orthorhombic PbHf3Se8 (Cmmm), +0.75% uniaxial strain along [010] by DFT (PBEsol) -> V/N 26.9 A^3/atom
KEuHfNbO6 (P42/mmc) by SevenNet-0 (machine-learned potential) -> V/N 13.8 A^3/atom
VWN2 (Pmm2) by PET-OMat-S (machine-learned potential) -> V/N 9.5 A^3/atom
hexagonal LuZn3PAs2 (P-6m2), +1% uniaxial strain along [0001] by DFT-LDA -> V/N 23.8 A^3/atom
inverse perovskite Ca3SnO, -1.5% biaxial strain in the (001) plane by optB86b-vdW -> V/N 21.6 A^3/atom [measured: unstrained Ca3SnO (Pm-3m): volume 22.59 Å³/atom (diffraction)]
cubic perovskite PbSnO3 (Pm-3m), at 3 GPa by DFT (PBE) -> V/N 14.0 A^3/atom [measured: PbSnO3 (Fd-3m) at ambient pressure: volume 15.39 Å³/atom (diffraction)]
monoclinic LiFeP2O7 (P2_1) by CHGNet 0.3.0 (machine-learned potential) -> V/N 12.3 A^3/atom [measured: volume 11.51 Å³/atom (diffraction)]
tetragonal Sr2NbTiO6 (P4/mmm) by PET-OMat-S (machine-learned potential) -> V/N 13.0 A^3/atom